First-principles data

At the r2SCAN meta-GGA level, Co6MgP4 (P-6m2) shows a mean atomic volume of 11 Å³/atom. When it is measured, the volume is 11.62 Å³/atom (diffraction).
According to DFT (PBEsol), PdCoNi6 (P4/mmm) has a mean atomic volume of 11 Å³/atom.